Calculated properties

HSE06 predicts that ordered Hg2Se0.5S0.5 [#166] (remark: doubtful: it includes the strain energy of another functional's geometry) has a formation energy of 0.02 eV per atom.
r2SCAN+D3(BJ) gives C7H4F2Se [#11] a formation energy of -0.19 eV per atom.
PBEsol predicts that Pt3V [#194] has a formation energy of -0.46 eV per atom. Measurements on Pt3V (I4/mmm) find a formation enthalpy of -110 kJ/mol, or -0.284 eV/atom (direct synthesis calorimetry at 1473 K).
WC gives RbSc2TlSe4 [P-6m2] (remark: doubtful: it includes the strain energy of another functional's geometry) a formation energy of -1.54 eV per atom.
PET-OMat-S (machine-learned potential) gives B2 MoTa a formation energy of -0.18 eV per atom.
SevenNet-l3i5 (machine-learned potential) predicts that NbTiCo10 [R-3] has a formation energy of -0.09 eV per atom.
MS-PBEl gives ordered Mo0.5W2.5Ta [#6] (remark: doubtful: it includes the strain energy of another functional's geometry) a formation energy of -0.08 eV per atom.
PBEsol gives ordered Zr0.5Ti0.5O2 [#12] a formation energy of -3.27 eV per atom. When ZrTiO4 (Pbcn) is measured, the formation enthalpy is -2024.1 kJ/mol (298 K).
r²SCAN gives TiTa3Co7Cu [P3m1] (remark: doubtful: it includes the strain energy of another functional's geometry) a formation energy of -0.08 eV per atom.
OFR2 gives Al2CoSr [#11] (remark: doubtful: it includes the strain energy of another functional's geometry) a formation energy of -0.30 eV per atom.
HSE06 predicts that Mo3NbHf2 [#166] has a formation energy of -0.13 eV per atom.
LDA predicts that Sn8IrNi [#21] (remark: doubtful: it includes the strain energy of another functional's geometry) has a formation energy of -0.12 eV per atom.
PBEsol predicts that PbRhIrSc3 [#139] has a formation energy of -0.80 eV per atom.
HSE06 gives In2GaP2As [Immm] (remark: doubtful: it includes the strain energy of another functional's geometry) a formation energy of 0.00 eV per atom.
rev-vdW-DF2 predicts that C10H6Cl2AuI4N2 [#2] (remark: doubtful: it includes the strain energy of another functional's geometry) has a formation energy of 0.01 eV per atom.
r²SCAN gives BiPtTlO6 [#149] a formation energy of -0.80 eV per atom.
HSE06 gives Al2LiIO6 [#146] a formation energy of -1.92 eV per atom.
LAK predicts that Cr2GaNaO8 [#12] (remark: doubtful: it includes the strain energy of another functional's geometry) has a formation energy of -1.89 eV per atom.
HSE06 predicts that Hf3Au3Zn3Al2Ga [P-1] has a formation energy of -0.39 eV per atom.
r²SCAN gives SnInTe2 [#123] a formation energy of -0.32 eV per atom.
r2SCAN+D3(BJ) predicts that In2AgLiSe4 [#82] has a formation energy of -0.78 eV per atom.
r2SCAN+D3(BJ) predicts that C10H4Cl2N4Te4 [P21/c] has a formation energy of 0.16 eV per atom.
PET-OMat-S (machine-learned potential) predicts that Tl2SiSTe2 [#107] has a formation energy of -0.14 eV per atom.
mBEEF gives Sn6CO2 [P-31m] a formation energy of 0.24 eV per atom.